Simulation summary

* hexagonal ordered W₀.₂₅Mo₀.₇₅S₂ [P6̄m2]: PBE+D3(BJ) B0 63 GPa
* Gd2SeO [R-3m]: SevenNet-l3i5 (machine-learned potential) B0 109 GPa
* rhombohedral In₂Pd₃Ge [R3̄m]: SevenNet-0 (machine-learned potential) B0 122 GPa
* orthorhombic scandium niobate [Cmmm]: SevenNet-0 (machine-learned potential) B0 178 GPa
* Na2PtH4 [I4/mmm]: DFT (PBEsol) B0 26 GPa
* orthorhombic InPb₂VO₆ [Amm2]: PET-MAD-S 1.6 (machine-learned potential) B0 76 GPa
* graphite (carbon) [P6₃/mmc]: GFN1-xTB (tight binding) B0 180 GPa; vs lab value: bulk modulus = 35.8 GPa (graphite, AB stacked, derived from measured elastic constants)
* monoclinic scandium aluminate [Cc]: MACE-MPA-0 (machine-learned potential) B0 92 GPa; vs lab value: ScAlO3 (Pnma): bulk modulus = 218 GPa (isothermal equation of state from diffraction to 5.2 GPa)
* rhodium: DFT (PBE) B0 252 GPa; vs lab value: bulk modulus = 270.4 GPa (300 K)
* tetragonal Mg₂CdZnO₄ [P4/mmm]: DFT (PBEsol) B0 160 GPa
* monoclinic In₆Se₇ [P2₁/m]: PET-MAD-S 1.6 (machine-learned potential) B0 39 GPa
* cubic neodymium monosulfide [Fm3̄m]: DFT (PBE) B0 68 GPa
* monoclinic Pb₂Sc₂Te₅ [Cm]: SevenNet-l3i5 (machine-learned potential) B0 29 GPa
* hexagonal PbBi [P6̄m2]: DFT (PBEsol) B0 53 GPa
* skutterudite rhodium triantimonide: DFT (PBE) B0 89 GPa; vs lab value: bulk modulus = 95 GPa (skutterudite, powder, 298 K, Birch fit below 10 GPa, B0' fixed at 6, high-pressure XRD)
* rhombohedral Pb₃Si [R3m]: DFT (LDA) B0 42 GPa
* cubic Ag₃NbS₄ [P4̄3m]: DFT (PBEsol) B0 30 GPa
* cubic zirconium nitride: DFT (PBEsol) B0 272 GPa; vs lab value: bulk modulus = 248 GPa
* BaSrTi2O6 [Fm-3m]: DFT (LDA) B0 198 GPa
* orthorhombic ordered Sc₀.₆In₀.₄N [Immm]: PET-OMat-S (machine-learned potential) B0 179 GPa
* tetragonal NbFeZn₂ [P4/mmm]: PET-OMat-S (machine-learned potential) B0 126 GPa
* Bi2RuFeO6 [R3]: SevenNet-l3i5 (machine-learned potential) B0 105 GPa
* α-tin [Fd3̄m]: DFT (PBEsol) B0 42 GPa; vs lab value: bulk modulus = 42.6 GPa (α (diamond cubic))
* TiWO5 [Pmn21]: MACE-MPA-0 (machine-learned potential) B0 146 GPa